DFT results

With r²SCAN+U, we obtain for La2CoMoO6 (P2_1/c) a calculated E_g^dir of 1.55 eV. Calculations on MnGeO3 (C2/m) with r²SCAN+U yield a volumetric mass density of 5.26 g/cm3 and an energy relative to competing phases of 84 meV atom⁻¹. Experiment gives MnGeO3 (orthopyroxene (enstatite type), Pbca) a density of 4.777 g/cm³ (X-ray lattice constants). With HSE06, we obtain for TlInO2F2 (Fdd2) a calculated E_g^dir of 1.86 eV. With r²SCAN+U+rVV10, we obtain for CsCrBr3 (C2/c) a transport spin polarization for the optimal current direction of 0.0 %, a max. AM spin splitting of 0.00 eV, a mean altermagnetic band splitting of 0.000 eV and an altermagnetic (AM) stabilisation energy ΔE = min(E_non-AM) − min(E_AM) of -0.2 meV per magnetic atom. Calculations on RbLuF4 (P2_1/m) with GGA-PBEsol yield a volume per atom of 14 Å3/atom. With r²SCAN, we obtain for KCu2P4 (I4/mmm) a calculated bandgap energy of 0.0 eV. With r²SCAN+rVV10, we obtain for Ca3PN (Pnma) a volume per atom of 21 Å3/atom. Experiment gives Ca3PN (Pm-3m) a volume of 21.16 Å³/atom (diffraction). With HSE06, we obtain for K3VO4 (I-42m) a calculated bandgap energy of 5.5 eV. Calculations on Cs2PdSe4 (C2/m) with r²SCAN+rVV10 yield an E_form of -0.9 eV atom⁻¹. Calculations on Cs3PS3 (P213) with HSEsol yield a calculated bandgap energy of 3.2 eV. With GGA-PBE, we obtain for LiNbO3-type ZnTiO3 a volume per atom of 11 Å3/atom. Calculations on TlAgW2O8 (P2) with r²SCAN yield a volume per atom of 13 Å3/atom.